Calculated properties

C4H12F4O2Te2Pb2 (space group P-1), pressure: 4.5 GPa
functional: r2SCAN+rVV10
average volume per atom: 10 Å3/atom

BaRuPtO6 (space group P-31m)
functional: r2SCAN
average volume per atom: 15 Å3/atom

Ir2NbVO8 (space group Pmmm)
functional: r2SCAN
remark: doubtful: the cell isn't fully relaxed
average volume per atom: 11 Å3/atom

TiRh2Al5 (space group Cm)
functional: r2SCAN
average volume per atom: 15 Å3/atom

MoGe2 (molybdenum digermanide) (space group P6_222), -1.5% equibiaxial strain in (0001)
functional: r2SCAN+D3(BJ)-ATM
average volume per atom: 15 Å3/atom
experiment: unstrained MoGe2 (Pnma): volume 15.65 Å³/atom (diffraction)

CoPdNi4 (space group C2/m), +3% uniaxial strain along [100]
functional: r2SCAN
average volume per atom: 12 Å3/atom

Pd5Cu4 (space group I4/mmm), -2% biaxial strain in the (100) plane
functional: PET-MAD-S 1.6 (machine-learned potential)
average volume per atom: 13 Å3/atom

Nb2PdS4 (space group C2/m)
functional: LDA
average volume per atom: 17 Å3/atom

FeSi-type RuGe
functional: r2SCAN
average volume per atom: 14 Å3/atom

RhSn4 (space group P3121), at 1.5 GPa
functional: r2SCAN
average volume per atom: 23 Å3/atom

Na2AgF3 (space group P-3m1)
functional: HSE06
average volume per atom: 13 Å3/atom

V8Mo (space group I4/mmm)
functional: MACE-MPA-0 (machine-learned potential)
average volume per atom: 14 Å3/atom

La2YSnSb (space group Pmc21)
functional: r2SCAN
average volume per atom: 32 Å3/atom

HfTa3V4 (space group P4/mmm)
functional: PET-OMat-S (machine-learned potential)
average volume per atom: 16 Å3/atom

RbBaCl3 (space group R-3)
functional: PBEsol
average volume per atom: 38 Å3/atom

WC2 (space group R-3m)
functional: HSE06
average volume per atom: 8 Å3/atom

BaAt2 (space group P-3m1)
functional: rev-vdW-DF2
average volume per atom: 54 Å3/atom

Sr3PbS4 (space group P4/mmm)
functional: r2SCAN
average volume per atom: 27 Å3/atom

Ba2GeSe4 (space group P2_1/m), +3% equibiaxial strain in (100)
functional: PET-OMAD-S (machine-learned potential)
average volume per atom: 31 Å3/atom
experiment: unstrained Ba2GeSe4 (P21/m): volume 30.72 Å³/atom (diffraction)

Li2BaNb2O7 (space group I4/mmm)
functional: r2SCAN
average volume per atom: 12 Å3/atom

ZnHg3S2Se2 (space group Fmm2)
functional: PET-OMat-S (machine-learned potential)
average volume per atom: 27 Å3/atom

α-aluminum hydride, pressure: 5 GPa
functional: vdW-DF-C09
average volume per atom: 7 Å3/atom
experiment: AlH3 (Pnnm) at ambient pressure: volume 9.52 Å³/atom (293 K, diffraction)

GaAlBSb3 (space group Cc), P1 ordering, 71% unlike pairs
functional: HSE06
average volume per atom: 25 Å3/atom

Y4CdAuZn2 (space group Pmm2), +1.5% equibiaxial strain in (100)
functional: PBEsol
average volume per atom: 23 Å3/atom